{"compound": "TiₓV₁₋ₓO₂ (x = 0.625)", "space_group": "Pbca", "system": "random mixed crystal", "method": "r²SCAN", "volume [Å³ per atom]": 11}
{"compound": "GdₓEr₁₋ₓPdSi (x = 0.75)", "space_group": "Pmmn", "system": "random mixed crystal", "method": "r²SCAN", "volume [Å³ per atom]": 19}
{"compound": "Nb₂Cr₂C₃", "space_group": "C2/m", "method": "r²SCAN", "volume [Å³ per atom]": 11}
{"compound": "Al₁₋ₓRhₓ (x = 0.746)", "space_group": "Fm-3m", "system": "random mixed crystal", "method": "r²SCAN", "volume [Å³ per atom]": 14}
{"compound": "InGa₃As₄", "space_group": "P-43m", "method": "r²SCAN+rVV10", "volume [Å³ per atom]": 24}
{"compound": "L12-ordered Cu₃Ag", "method": "r²SCAN", "volume [Å³ per atom]": 13}
{"compound": "AsTeSe₄", "space_group": "C2/m", "method": "r²SCAN+rVV10", "volume [Å³ per atom]": 25}
{"compound": "Bi3ScS6", "space_group": "R-3", "method": "r²SCAN+rVV10", "volume [Å³ per atom]": 26}
{"compound": "Cu₂HgGe₀.₇₃₃Sn₀.₂₆₇S₄", "space_group": "I-42m", "system": "random mixed crystal", "method": "r²SCAN", "volume [Å³ per atom]": 20}
{"compound": "GaₓFe₁₋ₓN (x = 0.5)", "space_group": "F-43m", "system": "random mixed crystal", "method": "r²SCAN", "volume [Å³ per atom]": 11}
{"compound": "La₃Ir₀.₇₅Nb₀.₂₅O₇", "space_group": "Cmcm", "system": "random mixed crystal", "method": "r²SCAN", "volume [Å³ per atom]": 15}
{"compound": "Mn₂Cl₃F", "space_group": "C2/m", "method": "r²SCAN+U+rVV10", "volume [Å³ per atom]": 22}
{"compound": "SnₓZr₁₋ₓSe₂ (x = 0.879)", "space_group": "P-3m1", "system": "random mixed crystal", "method": "r²SCAN+rVV10", "volume [Å³ per atom]": 26}
{"compound": "Sr₆IrCu", "space_group": "C2/m", "method": "r²SCAN+rVV10", "volume [Å³ per atom]": 42}
{"compound": "UOBr₂", "space_group": "Cm", "method": "r²SCAN+rVV10", "volume [Å³ per atom]": 24}
{"compound": "Al₃CoC₃", "space_group": "R-3m", "system": "random mixed crystal", "method": "r²SCAN", "volume [Å³ per atom]": 11}
{"compound": "MoCrB", "space_group": "I4/mcm", "system": "random mixed crystal", "method": "r²SCAN", "volume [Å³ per atom]": 11}
{"compound": "GdV0.375Al0.625O3", "space_group": "Pnma", "system": "random alloy", "method": "r²SCAN+U", "volume [Å³ per atom]": 11}
{"compound": "Ni0.938Ge0.062O", "space_group": "Fm-3m", "system": "random alloy", "method": "r²SCAN+U", "volume [Å³ per atom]": 9}
{"compound": "C₄N₆", "space_group": "Cmce", "method": "r²SCAN+rVV10", "volume [Å³ per atom]": 13, "experiment": "volume 14.21 Å³/atom (150 K, diffraction)"}
{"compound": "Al3.778In0.222C3", "space_group": "R-3m", "system": "random alloy", "method": "r²SCAN", "volume [Å³ per atom]": 12}
{"compound": "(TiₓHf₁₋ₓ)₂Cu (x = 0.738)", "space_group": "I4/mmm", "system": "random mixed crystal", "method": "r²SCAN", "volume [Å³ per atom]": 16}
{"compound": "Al0.25Y0.75B2", "space_group": "P6/mmm", "system": "random alloy", "method": "r²SCAN", "volume [Å³ per atom]": 12}
{"compound": "scheelite calcium tungsten oxide", "method": "r²SCAN", "volume [Å³ per atom]": 13, "experiment": "volume 13.03 Å³/atom (diffraction)"}
{"compound": "LaY₄In₅", "space_group": "P4/mmm", "method": "r²SCAN", "volume [Å³ per atom]": 27}
{"compound": "2H-copper(I) aluminate", "method": "r²SCAN", "volume [Å³ per atom]": 10, "experiment": "volume 9.99 Å³/atom (diffraction)"}
{"compound": "Mo0.625Cr0.375Te2", "space_group": "P63/mmc", "system": "random alloy", "method": "r²SCAN+rVV10", "volume [Å³ per atom]": 26}
{"compound": "SbS2", "space_group": "C2/m", "method": "r²SCAN+rVV10", "volume [Å³ per atom]": 23}
{"compound": "Co₂SiO₄ (cobalt(II) orthosilicate)", "space_group": "Pnma", "method": "r²SCAN+U", "volume [Å³ per atom]": 11, "experiment": "volume 10.62 Å³/atom (diffraction)"}
{"compound": "Cd4TeSe3", "space_group": "P-43m", "method": "r²SCAN+rVV10", "volume [Å³ per atom]": 30}
{"compound": "Au(Al₁₋ₓGaₓ)₂ (x = 0.762)", "space_group": "Fm-3m", "system": "random mixed crystal", "method": "r²SCAN", "volume [Å³ per atom]": 19}
{"compound": "BPS4", "space_group": "I222", "method": "r²SCAN+rVV10", "volume [Å³ per atom]": 22, "experiment": "volume 22.15 Å³/atom (diffraction)"}